TaNi2P2 in P-3m1
functional: HSE06
formation energy: -0.71 eV/atom

InAlO2 in P6_3/mmc
functional: PBEsol
volume: 11.7 Å³/atom

Cd4HgS3Te2 in R3m, +4.5% shear strain between [11-20] and [1-100]
functional: HISS
calculated smallest direct gap: 0.519 eV
energy relative to the unstrained cell: 4.098 meV/atom
shear stress: 0.984 GPa

Cd2SeS in P-4m2, 1 + 1 superlattice
functional: PBEsol+D3
volume: 26.1 Å³/atom

WMoSiGe3 in Cm, -1% [100] uniaxial strain
functional: BEEF-vdW
density of states within about 0.2 eV of the Fermi level: 0.168 states/eV per atom

BaTa2Se6 in P-31m
functional: PBEsol
mean electron effective mass: 0.52 m_e

Al3PAsSb in Imm2
functional: rSCAN
calculated band gap: 1.39 eV

2H-YCuO2
functional: evGW0@r2SCAN
calculated smallest direct gap: 3.907 eV

TiZnAl2 in I4/mmm
functional: PBEsol
density of states within about 0.2 eV of the Fermi level: 0.826 states/eV per atom
mean Fermi velocity: 3.745 10⁵ m/s
shear modulus (Hill average): 69.84 GPa
Young's modulus (Hill average): 172.6 GPa
elastic constant C11: 170.1 GPa
elastic constant C12: 102.8 GPa

InNbO4 in F-43m
functional: SCAN+rVV10
volume: 29.2 Å³/atom
expt.: InNbO4 (P2/c): volume = 11.96 Å³/atom (diffraction)

Nb2VAu in Ama2, on the lattice of Nb2VRh
functional: HSE06
calculated band gap: 0.00 eV

Sr3Co2O6 in I4/mmm
functional: HSE06
net magnetic moment: 0.36 μB/atom
expt.: Sr3Co2O6 (R-3c): saturation moment per atom = 0.4091 μB (powder, in a saturating field, SQUID magnetometry)

YTa2Rh3 in P4/mmm
functional: HSEsol
lowest optical phonon at the zone centre (negative if imaginary): 58.49 cm⁻¹

AgBSe2 in Cc, at 4 GPa
functional: N12-SX
calculated smallest direct gap: 1.910 eV

BaSbO3 in R-3, -2.25% biaxial strain parallel to (11-20), zero out-of-plane strain
functional: SevenNet-0 (machine-learned potential)
energy relative to the unstrained cell: 14.63 meV/atom
mean in-plane stress, positive in tension: -6.895 GPa

HfTiNiW3 in R3m
functional: PET-OMat-S (machine-learned potential)
bulk modulus: 197 GPa